First-principles data

amorphous HfO2 with 6.7 OH per nm², bis(ethylcyclopentadienyl)ruthenium adsorbed on a full inhibitor layer of (dimethylamino)trimethylsilane (bound by SiMe3(NMe2) + H* → SiC3H9* + C2H7N; 2.5 per nm²), 1.19 nm² cell
functional: transition-state theory on r2SCAN+rVV10
remark: not checked against measurements; one patch of a glass that a learned potential made; with estimated vibrations
Arrhenius Ea for molecular desorption at 250 °C: 0.78 eV
log10 of the attempt frequency for molecular desorption in s⁻¹ at 250 °C: 18.2
log10 k_des (k_des in s⁻¹) for desorption of the intact molecule at 150 °C: 8.9
log10 k_des (k_des in s⁻¹) for desorption of the intact molecule at 250 °C: 10.7
log10 k_des (k_des in s⁻¹) for desorption of the intact molecule at 350 °C: 11.9

2H-WS2 [P63/mmc], Sc on W's site, with the pure elements as reservoirs
functional: rev-vdW-DF2 with HSE06 band edges
remark: not checked against measurements
formation energy ΔEf with the Fermi level at the center of the bandgap: -0.66 eV
most stable charge state with the Fermi level at midgap: -1 e

non-crystalline In–Ga–Zn oxide with [In]:[Ga]:[Zn] = 2:1:1, Zn atom (bonded to 4 O at 1.91 to 2.13 Å), non-defective cell, melt-quench realization 5
functional: HSE06 on r2SCAN geometries
remark: such values missed their lab check; a learned potential made the glass
⁶⁷Zn NQCC (C_Q): 28.7 MHz

amorphous SiO2 surface with an OH density of 4.1 nm⁻², reaction O-H* + HfCl4 → O-HfCl3* + HCl at a full inhibitor layer of butyl(dimethylamino)dimethylsilane (bound by SiMe2(nBu)(NMe2) + H* → SiC6H15* + C2H7N; 2.1 per nm²), less one molecule per cell,, 1.45 nm² periodic slab, gas held at 10 Pa
functional: transition-state theory on ωB97M-V//r2SCAN+rVV10
remark: not checked against measurements; one patch of a glass that a learned potential made; the slab has a lower form; with estimated vibrations
log10 of the net rate per site in s⁻¹ at 150 °C, ignoring competing reactions: 3.4
log10 of the net rate per site in s⁻¹ at 250 °C, ignoring competing reactions: 2.7
log10 of the net rate per site in s⁻¹ at 350 °C, ignoring competing reactions: 2.1

InGaZnO4 in a low-density amorphous state at 5.53 g/cm³, Zn atom (neighbours O at 1.90, 1.98 and 2.05 Å; H at 1.63 Å; nearest metal In at 3.26 Å; 1.63 Å from the defect) at an O vacancy holding two H (charge 0; as two H on metals; the missing O was bonded to 1 In, 1 Ga and 1 Zn; nearest metals Zn at 2.6 Å, In at 2.6 Å, Ga at 2.7 Å, Zn at 2.9 Å and Zn at 3.2 Å)
functional: LAK ΔSCF on r2SCAN geometries
remark: not checked against measurements; a learned potential made the glass
Zn 2p core-level shift (CLS) from the mean Zn binding energy in the pristine film: -0.15 eV

ScCl2 + F⁺ + 2e⁻ channel in the electron ionization of gas-phase ScFCl2
functional: ωB97M-V//ωB97X-D3(BJ)
remark: not checked against measurements
Eth (thermochemical, 0 K): 24.11 eV

rhombohedral YOF, interstitial carbon
functional: r2SCAN with HSE06 band edges
remark: a lower state may be missing
ZPL (e⁻ capture at q = +2): 3.56 eV
reorganization energy for electron capture by the q = +2 defect: 1.47 eV
average phonon energy ⟨ħω⟩ for electron trapping at a defect of charge +2: 78 meV
lower bound on the HR factor for electron capture at charge +2: 18.9
classical CC-diagram barrier to nonradiative electron trapping by a defect of charge +2: 0.74 eV
FWHM at 300 K of the luminescence from electron capture by a centre of charge +2: 0.84 eV

Cu [Fm-3m], S solute substituting for Cu at the 60° dislocation with Burgers vector 1/2⟨110⟩, b = 1/2⟨110⟩, line direction ⟨110⟩, slip plane (111), defect spacing of 7.6 Å along the line
functional: DFT (PBEsol)
remark: the same calculation in r2SCAN missed its lab check
dislocation binding energy Eb (Eb > 0 means attraction): 0.25 eV

surface reaction MoO(NH3)(OH)(ads) → MoO2(NH3)(ads) + H(ads) on the Mo/N-terminated (001) plane of β-Mo2N
functional: rev-vdW-DF2
remark: this method puts whole depositions too far uphill
reaction energy at infinite separation of the adsorbed species: -0.61 eV

HfSiO4 [I41/amd], missing silicon atom, charge +1, spin 3/2, about Cs symmetry, nucleus: Si with 5 O at 1.65 to 1.78 Å, part of the defect, 3.28 Å from the atom with the most spin
functional: HSE06 hybrid DFT
remark: this charge is never the stable one; a lower, rearranged state exists; the state is in doubt; the ground state is unsure; the isotropic part lacks core polarization
Si-29 contact hyperfine constant: 8.79 MHz
²⁹Si anisotropic HFCC A_aniso (A∥ = A_iso + 2A_aniso): -0.18 MHz

NbSi2 [P6222], aluminum-on-niobium substitution
functional: r2SCAN meta-GGA
defect relaxation volume (243-site supercell): -0.6 Å³
minimum interatomic distance between the defect atom and Si: 2.62 Å
net atomic charge of the Al defect atom from Bader analysis: 1.98 e

zinc blende Si0.5Ge0.5, native silicon interstitial, ordered compound, not a random alloy, M_tot(q = +1) = 1 μB, M_tot(q = 0) = 0 μB
functional: HISS
remark: one charge is never the lowest (negative U); such values missed their lab check
E_rel (q = +1, from the q = 0 geometry): 0.32 eV
E_rel (q = 0, from the q = +1 geometry): 0.39 eV

reaction Rh(C2H4)2(acac)(g) + 3 H2O(g) → Rh(s) + 2 C2H4(g) + 5 CO(g) + 13/2 H2(g), acac: acetylacetonate
functional: ωB97M-V with measured sublimation enthalpies
remark: this method missed its lab check
ΔrH(298 K): 5.42 eV

bond scission of adsorbed CCHCH2CCCH2CHC that gives CCHCH2CCCHCHC* and H* on iridium (211)
functional: optB88-vdW//rev-vdW-DF2
remark: the same calculation in rev-vdW-DF2 missed its lab check
reaction barrier measured from the adsorbed reactant: 0.55 eV

Au [Fm-3m], Au-site Cu at the (111) ISF, ΔE = E(site) − E(bulk site)
functional: RPBE on rescaled r2SCAN geometries (VASP)
remark: not checked against measurements
site energy ΔE in a hexagonal (ABA) stacking environment, 1.2 Å from the central plane of the planar defect: 0.021 eV
segregation energy in a cubic-stacked layer 3.6 Å from the fault centre: 0.008 eV
segregation energy in a cubic-stacked layer 6.0 Å from the fault centre: 0.001 eV

L21 Ni2TaAl
functional: RPBE
remark: the lattice has imaginary phonons at 295 K in one or more functionals
unit-cell edge length a: 6.029 Å
expt.: a = 5.96 Å